GeSe, two-dimensional (2D) nanosheet, in-plane ε<sub>xx</sub> = ε<sub>yy</sub> = +3% / DFT (r2SCAN) / ionization energy: 5.13 eV
WSeTe [P-6m2], +3% biaxial strain in the (0001) plane / PBE+D3(BJ) / hole mass (harmonic mean over directions): 0.786 m_e / energy relative to the unstrained cell: 22.55 meV/atom / mean in-plane stress, positive in tension: 5.265 GPa
hexagonal MoSeTe [#187] / DFT-LDA (remark: doubtful) / mean electron effective mass: 0.47 m_e
tetragonal Sr<sub>2</sub>HfSnO<sub>6</sub> (strontium hafnium tin oxide) [#87], at a pressure of 6 GPa / DFT (r2SCAN) (remark: doubtful) / hole mass (harmonic mean over directions): 2.059 m_e
tetragonal La<sub>2</sub>FeAlO<sub>6</sub> (lanthanum iron aluminum oxide) [#123] / DFT-LDA (remark: doubtful) / largest spin moment on one atom: 1.946 μB
orthorhombic tridymite (O<sub>2</sub>Si) [#20], +2% [001] uniaxial strain / HSE06@PBE / calculated band gap: 7.25 eV; vs experiment: unstrained O2Si (quartz, P3121): band gap 9.0 eV (approximate)
gamma-FeNaO<sub>2</sub>, starting from the P41212 structure / optB86b-vdW (remark: not the ground state; doubtful: it includes the strain energy of another functional's geometry) / formation energy: -1.46 eV/atom; vs experiment: Na2Fe2O4 (phase not stated): formation enthalpy -1330.5 kJ/mol (298 K)
trigonal Se, +3% (0001) biaxial strain, out-of-plane dimension fixed / LAK / calculated smallest direct gap: 1.624 eV; vs experiment: unstrained Se (P3221): smallest direct gap 1.95 eV (at an unstated temperature)
trigonal ordered Sn<sub>0.5</sub>Si<sub>1.5</sub>GeC [#156] / r²SCAN+SOC / density of states within about 0.2 eV of the Fermi level: 0.185 states/eV per atom
vacancy-ordered double perovskite Cl<sub>6</sub>Cs<sub>2</sub>Ti, at a pressure of 2 GPa / DFT (r2SCAN) / lattice constant a: 9.947 Å / density: 3.552 g/cm³ / mean distance to the nearest neighbour: 2.607 Å / shortest distance from Cs to its first shell of neighbours: 3.520 Å / longest distance from Cs to its first shell of neighbours: 3.520 Å / change in volume: -10.31 %; vs experiment: Cl6Cs2Ti (Fm-3m) at ambient pressure: density 3.28 g/cm³ (298 K); Cl6Cs2Ti (K2PtCl6 type (J1_1), Fm-3m) at ambient pressure: a = 10.24 Å
Zn4GeSi3Sb8 [P-4] / HSE06@PBE / calculated smallest direct gap: 0.855 eV
monoclinic ordered Zn<sub>0.25</sub>Cd<sub>0.75</sub>S [#8] / PET-OMat-S (machine-learned potential) / volume: 24.6 Å³/atom